DFT results

| crystal | symmetry | case | functional | remark | result | measured |
|---|---|---|---|---|---|---|
| ordered Si₀.₈₇₅Ge₀.₁₂₅ | P4̄3m | - | GGA-PBEsol | - | crystal density 2.734 g/cm³; average nearest-neighbor distance 2.364 Å; cell length a 5.468 Å; average nearest-neighbor distance around Si (CN = 4) 2.364 Å; average nearest-neighbor distance around Ge (CN = 4) 2.395 Å | - |
| Nb2W2S5Se3 | P3m1 | Bi substituting for S (site 1 of 5), 1 in 15 | r²SCAN | - | electronic DOS in a window of about ±0.4 eV centered on the Fermi energy 0.300 states/eV per atom | - |
| LaSn₂Pb | P4/mmm | - | PBE+D3(BJ) | - | calculated electronic band gap 0.00 eV | - |
| Bi₂Sb₂S₃Te₂Se | Cm | - | SevenNet-l3i5+D3(BJ) (machine-learned potential) | - | volume 26.6 Å3/atom | - |
| face-centered cubic Hf | - | neutral interstitial hafnium (Hfᵢ), 27-atom cell, μi = μi(pure element) | MACE-MPA-0 (machine-learned potential) | - | energy of formation 4.25 eV | - |
| BaPbSn₂F₈ | - | neutral missing fluorine atom (V(F)) (site 4 of 4) in a sheet, calculated in a cell of 24 atoms | MS2 | doubtful | EA 2.27 eV | - |
| W₂MoSi₆ | C222 | (001) surface plane, film 19.7 angstroms in thickness | GGA-PBE | - | workfunction 4.33 eV | - |
| Au₃Cu | P4/mmm | copper-site cadmium (Cd(Cu)), site fraction 1/8 | GGA-PBEsol | - | electronic DOS in a window of about ±0.4 eV centered on the Fermi energy 0.291 states/eV per atom | - |
| SnGeSiN₄ | Cc | - | r²SCAN | doubtful: it includes the strain energy of another functional's geometry | formation enthalpy -0.29 eV/atom | - |
| FeCoPtNi | P4mm | (110) surface plane, film 7.3 angstroms in thickness | EAM (force field) | - | γ_surf 2.30 J/m^2 | - |
| CsI | Fm3̄m | (001) surface plane, film 11.4 angstroms in thickness | HSE | - | ionisation energy 6.15 eV | CsI (Pm-3m): ionisation energy = 6.4 eV (photoemission threshold) |
| SnGeO4 | I41/a | (001) surface, 8.0 Å film | HSE06@PBE | - | EA 6.22 eV | - |
| tetragonal ZrO₂ | - | (100) surface plane, film 7.2 angstroms in thickness | GGA-PBEsol | - | ionisation energy 5.88 eV | - |
| MgCdZnO₃ | Cm | (010) surface plane, film 6.6 angstroms in thickness | GGA-PBEsol | - | ionisation energy 5.72 eV | - |
| SiC | R3m | silicon-site aluminum (Al(Si)), (111)-oriented, in-plane biaxial strain of -1%, 1 of 16 sites doped | MACE-MPA-0+D3(BJ) (machine-learned potential) | - | substitution energy 0.76 eV | - |
| TaWMo₂P₄ | Amm2 | - | r²SCAN | - | electronic DOS in a window of about ±0.4 eV centered on the Fermi energy 0.395 states/eV per atom | - |
| ScTaB₄ | Pmmm | boron-site phosphorus (P(B)) (site 1 of 2), 25% P-doped | GGA-PBEsol | - | electronic DOS in a window of about ±0.4 eV centered on the Fermi energy 0.386 states/eV per atom | - |
| InGaO₃ | R3̄ | (0001) surface plane, film 4.7 angstroms in thickness | PBE+D3 | - | ionisation energy 5.34 eV | - |
| TiSnSi2O8 | Immm | B substituting for Si, 1 in 6 | DFT-LDA | - | M_tot per cell 0.996 Bohr magnetons; largest atomic spin magnetic moment 0.512 Bohr magnetons | - |
| NbWMo | Cmcm | (001) surface, 9.1 Å film | GGA-PBE | - | calculated electronic band gap 0.00 eV | - |
| CdTe | - | (110) surface plane, film 9.4 angstroms in thickness | PBE+D3(BJ) | - | EA 3.91 eV | CdTe (F-43m): electron affinity = 4.28 eV |
| Cr₂VTe₄ | C2/m | - | GGA-PBE | - | magnetic moment per atom 1.28 Bohr magnetons per atom | - |
| SbGaSe₂Te | C2/m | 2D form, 2L | DFT-LDA | - | EA 4.99 eV | - |
| zircon-type YVO₄ | - | neutral missing vanadium atom (Va(V)), 36-atom cell, μi = μi(pure element) | GGA-PBE | doubtful: it includes the strain energy of another functional's geometry | energy of formation 12.29 eV | - |
| ordered Zr₀.₅Ti₀.₅O₂ | I4̄m2 | - | GGA-PBEsol | - | calculated electronic band gap 2.16 eV | Zr0.5Ti0.5O2 (alloy, Pbcn): band gap = 3.65 eV (diffuse reflectance at room temperature) |
| Pt2GaSb | Pmn21 | (100) surface, 5.7 Å film | GGA-PBE | - | workfunction 4.80 eV | - |
| GeSi₂N₄ | P2₁/m | neutral interstitial nitrogen (Nᵢ), 28-atom cell, μi = μi(pure element) | GGA-PBE | doubtful: it includes the strain energy of another functional's geometry | energy of formation 4.92 eV | - |
| Si2CGe | R3m | (11-20) surface, 5.3 Å film | GGA-PBEsol | - | average nearest-neighbor distance 1.997 Å; geometric slab thickness excluding atomic radii 4.526 Å; smallest interatomic separation 1.800 Å | - |
| rock-salt AgCl | Fm-3m | - | PET-MAD-S 1.6 (machine-learned potential) | - | formation enthalpy -0.64 eV/atom | formation enthalpy = -127 kJ/mol (cubic, 298 K) |
| Ga₃AlAs₂P₂ | Cm | - | GGA-PBEsol | - | calculated smallest valence-to-conduction band gap at the same k-point 1.170 eV | - |
| Nb3Te4 | P63/m | (0001) surface, 5.5 Å film | GGA-PBE | - | γ_surf 0.68 J/m^2 | - |
| Au2O3 | Fdd2 | - | PET-OMAD-S (machine-learned potential) | - | volume 13.0 Å3/atom | volume = 12.95 Å³/atom (diffraction) |